Computed values

- AlB2-type B2Ti: rev-vdW-DF2 V/N 8.5 Å3/atom; vs measured: volume 8.55 Å³/atom (diffraction)